First-principles data

At the r2SCAN meta-GGA level, Ba4Ru2O9 (P63/mmc, hexagonal) shows a density of 5.90 g/cm^3 and an atomisation energy per atom of 5.36 eV per atom.
At the r2SCAN meta-GGA level, the (111) face of NdLuSc2O6 (Ibca, orthorhombic) (remark: 4f levels left out) shows an ionization potential (IP) of 5.70 eV.
According to r2SCAN meta-GGA, ScTiN2 (R-3m, rhombohedral) (spin-orbit: if heavy) has a r2SCAN square-wire resistivity ρ (w = 8 nm, T = 300 K, any SOC correction included) of 28.5 μΩ-cm.
At the r2SCAN meta-GGA level, Hf6O (R-3, rhombohedral) shows a mean atomic volume of 19.4 Å^3/atom.
According to DFT (PBEsol), ZrTa2Nb5 (I4/mmm, tetragonal) has a density of 10.59 g/cm^3, a formation energy with respect to competing phases of 51 meV atom⁻¹ and a DOS(E_F) of 1.53 per eV per atom.
According to Boltzmann equation in PET-OMat, on a structure that the potential relaxed and DFT didn't, CuVO2 (R-3m, rhombohedral) (temperature: 300) has a MLIP-BTE fraction of phonon thermal conductivity arising from intermode tunneling at 300 K of 1.15 %, a four-phonon scattering fraction for heat-carrying phonons at 300 K (BTE, MLIP) of 18.7 %, a MLIP-BTE mean free path Λ_50 at 50% thermal conductivity accumulation at 300 K of 17.9 nm, a κ_L along a at 300 K (MLIP, BTE) of 13.01 W m⁻¹ K⁻¹, a lattice thermal conductivity along the b axis at 300 K from the Boltzmann transport equation with a machine-learning potential of 13.01 W m⁻¹ K⁻¹ and a lattice thermal conductivity along [001] at 300 K obtained by solving the BTE with MLIP force constants of 23.55 W m⁻¹ K⁻¹.
Experiment gives Li2NiO2 (Immm) a volume of 9.39 Å³/atom (diffraction). According to r2SCAN meta-GGA, Li2NiO2 (P-3m1) has a mean atomic volume of 8.3 Å^3/atom.
At the r²SCAN0 level, Ca9Hg11O20 (P-1) shows a ΔH_f of -1.66 eV per atom.
According to AMSET (on r²SCAN's bands), Ca2ScIn2GaO8 (C2/m) has an electron mobility (μ_e) in the PD of 153.2 cm²/(V s) and a mobility μ_p of holes in the photodiode material of 4.5 cm²/(V s).
At the r2SCAN meta-GGA level, BaGe2P2 (P42mc, tetragonal) shows a bulk modulus of 54 GPa.
At the r2SCAN meta-GGA level, ZrNb2C3 (Immm, orthorhombic) (spin-orbit: if heavy) shows an Allen-Dynes logarithmic average frequency ω_ln (r2SCAN, any SOC correction included) of 28.1 meV, a London magnetic penetration depth of the defect-free crystal (r2SCAN plus any SOC correction) of 43 nm, a r2SCAN superconducting coherence length in the clean limit, including any spin-orbit correction of 62 nm, a relative spread of the superconducting gap over the Fermi surface (r2SCAN, with any SOC correction) of 31 % and a λ⟨ω²⟩ (r2SCAN, with any SOC correction) of 1253 meV².
According to r2SCAN meta-GGA, HgBe3I4Br4 (Cc, monoclinic) has a modulus of rigidity of 1 GPa and a modulus of elasticity of 3 GPa.
According to r2SCAN meta-GGA, Li3Mn3Sn2 (Pn-3m, cubic) has a mean atomic volume of 17.2 Å^3/atom.
According to r2SCAN meta-GGA, the (001) face of Al2SiO5 (I41/amd, tetragonal) (remark: may be polar) has an E_surf of 3.85 J/m2.
At the Boltzmann equation in r²SCAN level, MgZnSb4 (Pc) (temperature: 300) shows an average κ_L at 300 K (BTE, r2SCAN) of 4.56 W m⁻¹ K⁻¹, a minimum principal component of κ_ph(300 K) from the BTE at the r²SCAN level of 4.01 W m⁻¹ K⁻¹, a lattice thermal conductivity anisotropy ratio κ_max/κ_min at 300 K (BTE, r2SCAN) of 1.31, a mean relative spectral width of the phonon modes at 300 K from Boltzmann transport theory at the r²SCAN level of 0.90 % and a Wigner coherence term as a fraction of the total lattice thermal conductivity at 300 K (r2SCAN, Boltzmann transport) of 0.80 %.
According to r²SCAN+rVV10, the (101) surface of NaGaBiSb3 (Pnma) has an E_surf of 0.54 J/m2.
According to ensemble Monte Carlo (on r²SCAN's valleys corrected by HSE06), In5Al4P9 (I-4m2, tetragonal) (bands: hse06, direction: slowest, kelvin: 300, field: 100, length: 50) (remark: with couplings borrowed from higher states) has a Monte Carlo electron mobility parallel to the field in the slowest direction of 270 cm²/(V s).
According to r2SCAN meta-GGA, Sr4Dy2NiGa2O11 (C2/m, monoclinic) (remark: 4f moments left out) has a net magnetization of 0.00 μ_B/atom.
According to r²SCAN with the gap of HSE06, with independent particles, Pt2OS (P-4m2, tetragonal) has a k (film, λ = 193 nm) of 1.73 and a film refractive index at 193 nm of 2.04.
According to r²SCAN+rVV10, AgIn2AsTe2 (I-4m2, tetragonal) has a net magnetization of 0.00 μ_B/atom.
According to DFT (PBEsol), MgMo2C3 (P63/mmc, hexagonal) has a density of 6.68 g/cm^3, a formation energy with respect to competing phases of 288 meV atom⁻¹ and a DOS(E_F) of 0.48 per eV per atom.
At the r²SCAN+rVV10 level, (OF2)(SF6) (P21, monoclinic) shows a mean atomic volume of 13.0 Å^3/atom.
At the an independent-particle absorption spectrum (r²SCAN, shifted to G0W0's gap) level, Ta2O3Cl3 (Amm2) (gap: G0W0, wavelength: 419, thickness: 500) shows a computed absorption onset offset E_onset − E_g of 0.69 eV, a 419 nm refractive index of 2.01 and a 419 nm birefringence of 0.280.
According to r²SCAN+rVV10, Na2ZnSiS4 (Pc, monoclinic) has a dn_avg/dP of 38.19 10⁻³ per GPa, a highest photoelastic stress coefficient of 41.3 per TPa, a highest AO figure of merit for longitudinal acoustic waves of 15.14 10⁻¹⁵ s³/kg and a maximum n⁷p²/(ρv) for Brillouin scattering of 427.8 10⁻⁹ m² s/kg.
At the r²SCAN with the gap of HSE06, with independent particles level, Sn2P2S6 (R-3, rhombohedral) shows a k (film, λ = 365 nm) of 0.90 and a film refractive index at 365 nm of 3.64.
At the r²SCAN+rVV10 level, In7Se2S7 (P3m1, trigonal) shows a transparency bandwidth above the lowest plasmon energy of 1.59 eV, a width of the spectral range with hyperbolic behavior of 0.59 eV, a chroma C* of 9, a perceptual lightness L* of 54, an a* of 0.00 and a CIE 1976 colour parameter b* of -9.
At the ensemble Monte Carlo (on r²SCAN's valleys corrected by HSE06) level, LiIn2Al3S8 (Imm2, orthorhombic) (bands: hse06, direction: fastest, kelvin: 300, field: 100, length: 50) shows a peak electron drift velocity of 1.35 10⁷ cm/s, an applied field needed to bring electrons to 90% of their highest drift velocity of 120 kV/cm, a drop in electron drift velocity from its peak to its value at twice the peak field of 14 %, a drift velocity of electrons in an electric field of 100 kV/cm of 1.14 10⁷ cm/s, an average energy per electron in an electric field of 100 kV/cm of 0.079 eV and an electron ⟨v⟩ over the first 50 nm travelled at F = 100 kV/cm of 1.08 10⁷ cm/s.
According to r2SCAN meta-GGA, IrV7O16 (Imm2, orthorhombic) has a mean atomic volume of 10.1 Å^3/atom.
According to r2SCAN meta-GGA, VGe2 (I4/mmm, tetragonal) has a current spin polarization P (majority minus minority) of 0.00 %, a minimum plasma frequency over all directions of 3.97 eV, a highest Drude plasma frequency along any direction of 5.09 eV, a resistivity–MFP product of 12.8 10⁻¹⁶ Ω m², a ρλ along the best axis of 11.6 10⁻¹⁶ Ω m² and a resistivity–mean free path product along the least favorable axis of 16.2 10⁻¹⁶ Ω m².
According to r2SCAN meta-GGA, Na2AuP (Cmcm, orthorhombic) has a density of 5.33 g/cm^3, a formation energy with respect to competing phases of -92 meV atom⁻¹ and an atomisation energy per atom of 2.81 eV per atom.
According to strained cells' levels (r²SCAN, without spin-orbit coupling), CdTe2 (Pbca, orthorhombic) (temperature: 600, bands: hse06, carriers: holes, doping: 19) has a hole deformation potential of 2.4 eV.
According to HSE06 hybrid DFT, CdSiSb2 (I-42d) has a computed minimum direct energy gap of 0.88 eV, a density of 5.27 g/cm^3 and a formation energy with respect to competing phases of 67 meV atom⁻¹.